Computed values

r2SCAN meta-GGA predicts that InGa$_{3}$Al$_{2}$N$_{6}$ [Cm] (+2% [010] uniaxial strain, lateral dimensions fixed) has an effective mass of electrons of 0.20 mₑ.
r²SCAN+D3(BJ) gives alpha-Sn [Fd-3m] (at 1 GPa) an average volume per atom of 34.0 Å³ per atom. In the lab, Sn (Fd-3m) at ambient pressure shows a volume of 34.19 Å³/atom (diffraction).
DFT (PBE) predicts that Ga$_{2}$SbB$_{3}$N$_{6}$ [P3m1] has a computed bandgap energy of 0.00 eV.
DFT (PBEsol) predicts that a two-dimensional structure of WMoTe$_{4}$ (+1% in-plane biaxial strain) has a ΔE vs. the undeformed cell of 2.750 meV per atom and a mean in-plane stress (σ$_{xx}$ + σ$_{yy}$)/2 (negative in compression) of 1.258 N/m.
HSE06 hybrid DFT gives LaScAl2O6 [P4/mmm] a computed bandgap energy of 3.49 eV.
LDA+U gives BaY2CoO5 [Immm] a largest on-site spin moment of 2.698 Bohr magnetons.
r2SCAN meta-GGA gives Sr$_{2}$HfTiO$_{6}$ [Pmm2] a lattice parameter a of 4.026 Å, a unit-cell parameter b of 7.971 Å, a lattice parameter c of 4.057 Å, a density of 6.346 g/cm3, a mean nearest-neighbor separation of 2.103 Å and a minimum first-shell coordination distance d$_{min}$ of Ti of 1.856 Å.
DFT (PBEsol) predicts that SnSi$_{5}$ [C2/m] (remark: doubtful: the gap is so narrow that the bands may be inverted) has a hole effective mass m$_{h}$* harmonically averaged over directions of 0.182 mₑ.
rev-vdW-DF2 gives MgZnCl$_{4}$ [P$\bar{4}$m2] (+1% uniaxial strain parallel to [110]) an average volume per atom of 24.9 Å³ per atom.
DFT (PBEsol) gives In$_{8}$P$_{3}$As$_{5}$ [P2] a formation enthalpy of -0.20 eV per atom.
DFT (PBE) predicts that HfZrSiO$_{6}$ [P3m1] (with the lattice vectors of HfZrTiO$_{6}$) has a mean nearest-neighbor separation of 2.031 Å and an avg. NN distance at the Si site (8 neighbors) of 2.048 Å.
DFT (PBE) predicts that FeB-type manganese monoboride [Pnma] (-1% uniaxial strain parallel to [100]) has a maximum first-shell Mn–neighbour separation r$_{max}$ of 2.230 Å and an average Poisson strain of 0.253 %.